DFT results

## ordered ZrAs0.5P0.5 (space group R3m, no. 160)
MACE-MPA-0 (machine-learned potential) results
Hill-averaged shear modulus GH: 83.97 GPa
VRH-averaged elastic modulus E: 206.2 GPa
stiffness matrix element C11: 220.6 GPa
stiffness matrix element C12: 58.20 GPa
stiffness matrix element C13: 88.41 GPa
stiffness matrix element C33: 227.2 GPa

## ScRhAu2 (space group P4/mmm)
PET-MAD-S 1.6 (machine-learned potential) results
Hill-averaged shear modulus GH: 49.39 GPa
VRH-averaged elastic modulus E: 132.4 GPa
stiffness matrix element C11: 186.4 GPa
stiffness matrix element C12: 103.3 GPa
stiffness matrix element C13: 118.1 GPa
stiffness matrix element C33: 193.4 GPa

## Ti3Te (space group Pm-3n, no. 223)
PET-OMAD-S (machine-learned potential) results
Hill-averaged shear modulus GH: 44.09 GPa
VRH-averaged elastic modulus E: 117.4 GPa
stiffness matrix element C11: 202.6 GPa
stiffness matrix element C12: 73.16 GPa
stiffness matrix element C44: 33.96 GPa
Poisson's ratio νH in the Hill approximation: 0.332

## Hf2Ta3NbC6 (space group P-3m1, no. 164)
SevenNet-l3i5 (machine-learned potential) results
Hill-averaged shear modulus GH: 164.4 GPa
VRH-averaged elastic modulus E: 414.9 GPa
stiffness matrix element C11: 492.6 GPa
stiffness matrix element C12: 170.6 GPa
stiffness matrix element C13: 201.9 GPa
stiffness matrix element C33: 484.2 GPa

## W4Si3C (space group Fmm2, no. 42)
PET-MAD-S 1.6 (machine-learned potential) results
Hill-averaged shear modulus GH: 119.8 GPa
VRH-averaged elastic modulus E: 304.3 GPa
ω_max(Γ) of the simulation cell: 510.6 cm-1
ΔH_mix relative to WC (P-6m2) and WSi (P-6m2): 258.3 meV atom⁻¹
Poisson's ratio νH in the Hill approximation: 0.270
vL (polycrystal): 5.522 km/s

## ordered In0.8Ga0.2As (space group Imm2, no. 44)
PET-OMAD-S+D3(BJ) (machine-learned potential) results
Hill-averaged shear modulus GH: 26.53 GPa
VRH-averaged elastic modulus E: 69.41 GPa
Poisson's ratio νH in the Hill approximation: 0.308
Vickers hardness (empirical model): 4.005 GPa
vL (polycrystal): 4.090 km/s
shear sound speed (polycrystalline): 2.153 km/s

## TlCdInCl6 (space group P312, no. 149)
PET-MAD-S 1.6 (machine-learned potential) results
Hill-averaged shear modulus GH: 6.49 GPa
VRH-averaged elastic modulus E: 17.45 GPa
stiffness matrix element C11: 37.42 GPa
stiffness matrix element C12: 20.52 GPa
stiffness matrix element C13: 13.54 GPa
stiffness matrix element C33: 17.07 GPa

## ordered FeSi0.75Ge0.25 (space group Im-3m, no. 229)
PBEsol results
Hill-averaged shear modulus GH: 102.0 GPa
VRH-averaged elastic modulus E: 268.8 GPa
ω_max(Γ) of the simulation cell: 379.3 cm-1
ΔH_mix relative to FeSi (Pm-3m) and FeGe (Pm-3m): 30.30 meV atom⁻¹
Poisson's ratio νH in the Hill approximation: 0.318
vL (polycrystal): 7.147 km/s

## stannite-type Cu2HgGeTe4
PET-OMAD-S (machine-learned potential) results
Hill-averaged shear modulus GH: 18.14 GPa
VRH-averaged elastic modulus E: 48.69 GPa
stiffness matrix element C11: 67.19 GPa
stiffness matrix element C12: 44.99 GPa
stiffness matrix element C13: 43.80 GPa
stiffness matrix element C33: 63.50 GPa

## Y2HfN (space group Immm, no. 71)
PET-OMat-S (machine-learned potential) results
Hill-averaged shear modulus GH: 49.06 GPa
VRH-averaged elastic modulus E: 121.0 GPa
Poisson's ratio νH in the Hill approximation: 0.233
vL (polycrystal): 4.478 km/s
shear sound speed (polycrystalline): 2.641 km/s
Debye characteristic temperature from elastic data: 311.6 K

## NaLiSrBr4 (space group Cm, no. 8)
PBEsol results
Hill-averaged shear modulus GH: 4.90 GPa
VRH-averaged elastic modulus E: 12.99 GPa
ω_max(Γ) of the simulation cell: 285.5 cm-1
Poisson's ratio νH in the Hill approximation: 0.327
vL (polycrystal): 2.368 km/s
shear sound speed (polycrystalline): 1.201 km/s

## orthorhombic CaF2
PET-OMAD-S (machine-learned potential) results
Hill-averaged shear modulus GH: 31.72 GPa
VRH-averaged elastic modulus E: 83.52 GPa
Poisson's ratio νH in the Hill approximation: 0.317
vL (polycrystal): 5.774 km/s
shear sound speed (polycrystalline): 2.991 km/s
Debye characteristic temperature from elastic data: 433.1 K
experiment: CaF2 (Fm-3m): Young's modulus = 110 GPa, Poisson's ratio = 0.284 (273.1 K, Hill average of single-crystal constants), longitudinal speed of sound = 6.679 km/s (295.5 K, Hill average of single-crystal constants); CaF2 (fluorite, Fm-3m): shear modulus = 41.8 GPa, transverse speed of sound = 3.62 km/s (isotropic polycrystal average); CaF2 (phase not stated): Debye temperature = 474 K (17 to 328 K, calorimetric, mean value fitted over temperature range)

## AlVO4 (space group F-43m, no. 216)
PBEsol results
Hill-averaged shear modulus GH: 22.73 GPa
VRH-averaged elastic modulus E: 63.38 GPa
stiffness matrix element C11: 118.8 GPa
stiffness matrix element C12: 90.74 GPa
stiffness matrix element C44: 31.40 GPa

## SrPb4S5 (space group Immm, no. 71)
MACE-MPA-0 (machine-learned potential) results
Hill-averaged shear modulus GH: 25.74 GPa
VRH-averaged elastic modulus E: 65.84 GPa
ω_max(Γ) of the simulation cell: 260.9 cm-1
Poisson's ratio νH in the Hill approximation: 0.279
vL (polycrystal): 3.585 km/s
shear sound speed (polycrystalline): 1.985 km/s

## In2Ga2AsSb3 (space group Pmm2, no. 25)
PET-OMat-S (machine-learned potential) results
Hill-averaged shear modulus GH: 22.51 GPa
VRH-averaged elastic modulus E: 57.23 GPa
Poisson's ratio νH in the Hill approximation: 0.271
Vickers hardness (empirical model): 3.399 GPa
vL (polycrystal): 3.667 km/s
shear sound speed (polycrystalline): 2.055 km/s

## RuPb4P4 (space group P1, no. 1)
MACE-MPA-0 (machine-learned potential) results
Hill-averaged shear modulus GH: 14.65 GPa
VRH-averaged elastic modulus E: 39.86 GPa
Poisson's ratio νH in the Hill approximation: 0.360
vL (polycrystal): 2.931 km/s
shear sound speed (polycrystalline): 1.369 km/s
Debye characteristic temperature from elastic data: 157.2 K

## NbVCu2Ge4 (space group P4mm)
PET-OMAD-S (machine-learned potential) results
Hill-averaged shear modulus GH: 73.57 GPa
VRH-averaged elastic modulus E: 187.9 GPa
stiffness matrix element C11: 220.4 GPa
stiffness matrix element C12: 129.1 GPa
stiffness matrix element C13: 92.51 GPa
stiffness matrix element C33: 204.3 GPa

## Ag2InGaSe4 (space group I-42m, no. 121)
PBEsol results
Hill-averaged shear modulus GH: 16.18 GPa
VRH-averaged elastic modulus E: 44.35 GPa
stiffness matrix element C11: 68.05 GPa
stiffness matrix element C12: 50.47 GPa
stiffness matrix element C13: 50.93 GPa
stiffness matrix element C33: 75.08 GPa

## K2RbBiF6 (space group R3, no. 146)
PBEsol results
Hill-averaged shear modulus GH: 9.89 GPa
VRH-averaged elastic modulus E: 26.34 GPa
stiffness matrix element C11: 48.03 GPa
stiffness matrix element C12: 27.69 GPa
stiffness matrix element C13: 18.63 GPa
stiffness matrix element C33: 26.00 GPa

## CaZrSiGeO7 (space group P1, no. 1)
MACE-MPA-0 (machine-learned potential) results
Hill-averaged shear modulus GH: 55.46 GPa
VRH-averaged elastic modulus E: 145.4 GPa
ω_max(Γ) of the simulation cell: 891.0 cm-1
Poisson's ratio νH in the Hill approximation: 0.311
vL (polycrystal): 7.231 km/s
shear sound speed (polycrystalline): 3.790 km/s

## Zn2GeSiN4 (space group I-42m, no. 121)
PET-OMat-S (machine-learned potential) results
Hill-averaged shear modulus GH: 104.9 GPa
VRH-averaged elastic modulus E: 263.1 GPa
stiffness matrix element C11: 264.9 GPa
stiffness matrix element C12: 143.1 GPa
stiffness matrix element C13: 128.5 GPa
stiffness matrix element C33: 277.0 GPa

## K2TlInI4 (space group P2/m)
MACE-MPA-0 (machine-learned potential) results
Hill-averaged shear modulus GH: 5.61 GPa
VRH-averaged elastic modulus E: 14.65 GPa
Poisson's ratio νH in the Hill approximation: 0.307
vL (polycrystal): 2.213 km/s
shear sound speed (polycrystalline): 1.168 km/s
Debye characteristic temperature from elastic data: 108.7 K

## Pb2Sn2S3Se (space group Pm, no. 6)
PBEsol results
Hill-averaged shear modulus GH: 29.42 GPa
VRH-averaged elastic modulus E: 74.83 GPa
Poisson's ratio νH in the Hill approximation: 0.272
vL (polycrystal): 3.721 km/s
shear sound speed (polycrystalline): 2.083 km/s
Debye characteristic temperature from elastic data: 235.1 K

## rutile SnO2 (space group P42/mnm, no. 136)
PBEsol results
Hill-averaged shear modulus GH: 87.08 GPa
VRH-averaged elastic modulus E: 226.7 GPa
stiffness matrix element C11: 227.9 GPa
stiffness matrix element C12: 161.6 GPa
stiffness matrix element C13: 142.6 GPa
stiffness matrix element C33: 402.0 GPa
experiment: shear modulus = 101.67 GPa (rutile, 298 K, Hill average from single-crystal constants, ultrasonic pulse), Young's modulus = 263 GPa (298 K), C11 = 262 GPa (single crystal, ultrasonic pulse superposition), C12 = 177.2 GPa (single crystal), C13 = 155.5 GPa (single crystal), C33 = 449 GPa (single crystal, ultrasonic pulse superposition)